BiInSe$_{3}$ [P2$_{1}$/m]
functional: PBE+D3(BJ)
mean interlayer d-spacing: 9.328 Å

WTe2, neutral W vacancy in a sheet, 36-atom cell
functional: GGA-PBEsol
work function: 4.4 eV

WMo3S6Se2 [Pmm2], Br substituting for Se, 1 in 4
functional: MACE-MPA-0+D3(BJ) (machine-learned potential)
substitutional energy: 0.5 eV

Al$_{5}$GaN$_{6}$(10$\bar{1}$0) [P31m], 4.7 Å film
functional: GGA-PBEsol
mean nearest-neighbor separation: 1.830 Å
film thickness measured between the outermost atomic centers: 3.231 Å
min. internuclear distance: 1.795 Å

HfZr$_{5}$N$_{6}$ [C2/m]
functional: PET-OMAD-S (machine-learned potential)
cell volume per atom: 12 Å^3/atom

MoGeSi [Fdd2]
functional: DFT-LDA
D(E) averaged from about 0.2 eV below to about 0.2 eV above E$_{F}$: 0.288 states/eV per atom

CdZnSSe(11$\bar{2}$0) [R3m], 8.2 Å film
functional: Stillinger-Weber (force field)
surface formation energy: 0.9 J/m²

MnZn4Se5 [Cm], Ga substituting for Zn (site 1 of 4), 1 in 12
functional: r²SCAN
remark: doubtful: the moment doesn't fit the electron count, so bands are partly filled on this k-mesh
total spin moment per cell: 14.12 μ_B
largest atomic spin magnetic moment: 4.281 μ_B

NbWAl$_{6}$ [P4/mmm], Nb$_{\mathrm{Al}}^{0}$ (next to 8 Al, 2 Nb and 2 W), 32-atom cell, from the pure elements
functional: MS2
remark: doubtful: it includes the strain energy of another functional's geometry
formation enthalpy: 1.0 eV

tetragonal Fe$_{2}$B [I4/mcm]
functional: GGA-PBEsol
unit-cell parameter a: 5.008 Å
unit cell dimension c: 4.179 Å
D$_{calc}$: 7.763 g/cm3
mean nearest-neighbor separation: 2.124 Å
min. internuclear distance: 2.089 Å
measured: a = 5.11 Å (body-centered tetragonal), density = 7.32 g/cm³ (tetragonal)

hcp Ru(10$\bar{1}$0), 4.6 Å film
functional: GGA-PBEsol
D(E) averaged from about 0.2 eV below to about 0.2 eV above E$_{F}$: 1.413 states/eV per atom

Pt [Fm-3m]
functional: WC
cell volume per atom: 15 Å^3/atom
measured: volume = 15.09 Å³/atom (diffraction)

Si$_{2}$CGe [P3m1], V$_{\mathrm{C}}^{0}$, under +2% of biaxial strain in the (0001) plane (on the ordered crystal's own axes), 36-atom cell
functional: GGA-PBEsol
mean outward NN displacement Δr around the defect: -0.243 Å
largest atomic shift in the host crystal: 1.452 Å

GeCSi6 [Cm], (010) surface, 3.7 Å film
functional: GGA-PBEsol
ionization potential: 5.1 eV

Bi4Sb2Te9 [C2/m], sheet, 1 layer
functional: PET-MAD-S 1.6+D3(BJ) (machine-learned potential)
cleaving energy: 0.3 J/m²

Mg$_{4}$Cd$_{2}$P$_{2}$I$_{5}$Cl [I4/mmm]
functional: GGA-PBE
E$_{form}$: -0.6 eV per atom